1. Ti$_6$N$_5$ in C2/m: r²SCAN volume per atom 10.3 A^3/atom
2. stannite-type copper zinc silicon sulfide, neutral copper monovacancy: r²SCAN vacancy-induced change in total magnetic moment 0.00 μ_B
3. LaZrSbO$_6$ in P312: r²SCAN volume per atom 14.5 A^3/atom
4. LuN in Fm-3m: r²SCAN density 11.81 g/cm³, atomization energy per atom 6.63 eV atom⁻¹; vs measured: density = 11.59 g/cm³ (cubic, theoretical)
5. Ba$_5$Zn$_5$In(0001) surface in P-6m2: RPBE RPBE adsorption energy of N -0.57 eV
6. LaBi$_3$O$_4$Br$_4$ in C2/m: HSE06 calculated smallest direct band-gap energy E$_g$,dir 3.93 eV, calculated energy gap including spin-orbit interaction 3.44 eV
7. Lu2Rh9B6 in P6/mmm: r²SCAN density 9.84 g/cm³, signed distance to the hull of all other phases (positive above) 1 meV/atom, atomization energy per atom 6.25 eV atom⁻¹, DOS at the Fermi level 0.17 per eV per atom
8. BaMnF5 in P212121: r2SCAN+rVV10 volume per atom 13.8 A^3/atom; vs measured: volume = 14.30 Å³/atom (diffraction)
9. InAlN$_2$ in Pna2$_1$: HSE06 calculated smallest direct band-gap energy E$_g$,dir 2.78 eV; vs measured: Al0.5In0.5N (alloy, wurtzite, P63mc): optical gap = 2.56 eV (film, sputtered on sapphire, degenerate n-type 10^20-10^21 cm-3, Burstein-Moss shifted)
10. niobium tin carbide MAX phase in P6$_3$/mmc: r²SCAN volume per atom 15.9 A^3/atom
11. BiSb$_3$Te$_6$ in R3m: HSE06 calculated smallest direct band-gap energy E$_g$,dir 0.59 eV; vs measured: BiSb3Te6 (alloy, R-3m): band gap = 0.17 eV (FTIR absorption edge)
12. PtZnSb(110) surface in F-43m: r²SCAN work function 4.73 eV
13. Sr$_3$Sc$_4$O$_9$ in R3: r2SCAN+U ΔSCF, scaled to measurement estimated position of the lowest-energy 4f–5d absorption of trivalent cerium 2.76 eV
14. BiSeCl in Pnma: G0W0 with spin-orbit coupling calculated electronic band gap 2.21 eV
15. Ti3GeN2 in P63/mmc: a learned potential, on slabs that it relaxed and DFT didn't mean surface energy γ of the equilibrium morphology (slabs relaxed by ML force field, not by DFT) 2.18 J/m², relative area of the predominant {hkl} family on the equilibrium crystal shape (ECS), from MLIP-optimized slabs without DFT reoptimization 34 %, flatness of the equilibrium crystal shape from slabs relaxed with a machine-learning potential rather than DFT 1, equilibrium crystal shape (ECS) elongation from MLFF-relaxed slabs without DFT relaxation 1.34, ECS sphericity from MLFF-relaxed slabs without DFT relaxation 0.94
16. Sn$_3$Se$_4$(0001) surface in R-3m: r²SCAN (remark: on (0001), C nearest to Se, O to Se and Sn) r2SCAN dissociative adsorption energy of CO$_2$ (adjacent fragments) 2.76 eV
17. C$_6$H$_{12}$O in Pc: r2SCAN+rVV10 shear modulus μ 7 GPa, Young's modulus 17 GPa
18. Fe$_3$Ni$_{20}$B$_6$ in Fm-3m: r²SCAN bulk modulus K 242 GPa
19. Pr2Ni3Ga in R-3m: PBEsol bulk modulus K 108 GPa
20. CuP$_{10}$ in P-1: r2SCAN+rVV10 volume per atom 20.2 A^3/atom
21. La$_2$HfSe$_5$ in Pnma: DD-r2SCANH with spin-orbit coupling DD-r²SCANH direct–fundamental gap difference E$_g$,dir − E$_g$ 0.00 eV
22. Sc$_4$CoNi$_2$ in R-3m: r²SCAN density 4.86 g/cm³, signed distance to the hull of all other phases (positive above) 55 meV/atom, atomization energy per atom 4.62 eV atom⁻¹, DOS at the Fermi level 0.50 per eV per atom
23. Pd$_5$B$_2$(311) surface in C2/c: r²SCAN work function 4.82 eV
24. Ti3P-type Nb$_3$Si, interstitial sulfur atom: r²SCAN S–host binding energy for a single guest atom 0.20 eV, volume change on inserting one S atom 15.6 Å3, change in total magnetic moment of the cell on adding one S atom 0.00 μ_B